DFT results

PBE gives In6GaSb [P-6m2] an a-axis lattice constant of 6.660 Å and a unit-cell parameter c of 5.607 Å. PBE+D3(BJ) predicts that a 2D sheet of ReMoS2Se2 [Cm, monoclinic] (1-layer slab) has an average nearest-neighbor distance of 2.431 Å, a thickness d from the bottommost to the topmost atom of 3.496 Å, an a-axis lattice constant of 3.153 Å and a lattice parameter b of 5.581 Å. PBEsol+D3(BJ) gives a neutral silicon vacancy defect (Vac_Si) in willemite-II trisilicon tetranitride [I-43d, cubic] (28-atom simulation cell) a total spin magnetic moment of the cell of 4 μ_B and a maximum spin magnetic moment on a single atom of 0.236 μ_B. PBE predicts that Ba2SeS [P4/mmm, tetragonal] has a ρ of 4.565 g/cc, an average nearest-neighbor distance of 3.273 Å, a mean nearest-neighbour (NN) distance of sulfur for a coordination number of 6 of 3.273 Å and a mean nearest-neighbour (NN) distance of selenium for a coordination number of 6 of 3.273 Å. EAM (force field) predicts that a (001) slab of elemental ruthenium (Ru) [Fm-3m, cubic] (15.1 Å thick film) has a surface energy γ of 2.87 J m-2. PBEsol gives a (100) slab of indium monobismuthide (InBi) [P4/nmm, tetragonal] (12.4 Å thick film) (remark: doubtful: it includes the strain energy of another functional's geometry) a surface energy γ of 0.53 J m-2. PBE gives PtIrSi2 [Pmc21, orthorhombic] (remark: without LO-TO splitting) a highest optical phonon frequency at Γ of 435 cm-1. r²SCAN+D3(BJ) predicts that a 2D sheet of gallium monosulfide (GaS) [P-6m2, hexagonal] (2-layer) has a mh* (harmonic average over directions) of 4.846 m0. PBE gives AlIn4P5 [Imm2, orthorhombic] an a-axis lattice constant of 4.145 Å, a lattice parameter b of 20.74 Å, a unit-cell parameter c of 5.860 Å, a ρ of 4.227 g/cc, an average nearest-neighbor distance of 2.498 Å and a smallest interatomic separation of 2.386 Å. PBE gives GeZrO4 [P21/m, monoclinic] an average volume per atom of 12.0 Å3/atom. Experiment gives GeZrO4 (I41/a) a volume of 10.41 Å³/atom (diffraction). PBE gives B2CTe [R3m, rhombohedral] a N(E) within ~0.4 eV of EF of 0.211 states/eV per atom. PET-OMAD-S (machine-learned potential) gives a neutral silicon vacancy defect (Vac_Si) (site 2 of 2) in Ge2Si [P3m1, trigonal] (biaxial ε∥ = +4.5% in (0001) ({111} in cubic indices), 24 atoms/cell, Ge-rich chemical potentials) an energy of formation of 2.56 eV. PBEsol gives a neutral N vacancy (site 2 of 4) in HfTiN2 [P2/m] (24-atom cell, from the pure elements) an energy of formation of 3.27 eV. PBE predicts that a (100) slab of NiPtGeSi [Pmn21, orthorhombic] (7.1 Å thick film) has a vacuum work function of 4.70 eV. LDA gives a neutral phosphorus antisite on the arsenic site (P_As) in AlGa2P2As [P3m1, trigonal] (24-atom simulation cell) a mean radial displacement of the defect's first coordination shell (positive outward) of -0.055 Å and a largest atomic shift in the host crystal of 0.063 Å. revPBE gives a (100) slab of Ga3PAsSb [Imm2, orthorhombic] (4.0 Å thick film) a calculated energy gap of 0.96 eV. PBE gives Ga2In3P3As2 [Cm, monoclinic] (remark: without LO-TO splitting) a highest optical phonon frequency at Γ of 335 cm-1. SevenNet-l3i5 (machine-learned potential) predicts that a neutral antimony vacancy defect (Vac_Sb) (site 3 of 5) in Al4InSb5 [P1, triclinic] (30-atom supercell, referenced to the pure elements) has an energy of formation of 1.79 eV. PBE predicts that the (010) surface of HfTiSi2 [Pmc21] (15.3 Å film) has a N(E) within ~0.2 eV of EF of 0.605 states/eV per atom. r²SCAN gives Al3AsPSb [C2221] a formation enthalpy of -0.50 eV atom⁻¹. PBE gives HgInAlO4 [R3m] a modulus of rigidity (Hill average) of 22.07 GPa, a Young's modulus (Voigt–Reuss–Hill average) of 63.05 GPa, a C11 of 193.2 GPa, a C12 of 108.4 GPa and a C13 of 117.0 GPa. PBE gives a (10-10) slab of NbTaC2 [P-3m1, trigonal] (16.2 Å thick film) (remark: doubtful) a N(E) within ~0.2 eV of EF of 0.434 states/eV per atom. PBE gives a neutral sulfur vacancy defect (Vac_S) in lithium caesium sulphate (CsLiSO4) [P63, hexagonal] (28-atom simulation cell) a calculated largest energy gap near the Fermi level of 2.462 eV and a calculated gap between the highest occupied and lowest unoccupied levels of 1.700 eV. r²SCAN+rVV10 predicts that a neutral germanium vacancy defect (Vac_Ge) (site 1 of 2) in HfGe2SiO8 [P2, monoclinic] (24-atom supercell, referenced to the pure elements) (remark: doubtful: it includes the strain energy of another functional's geometry) has an energy of formation of 11.15 eV.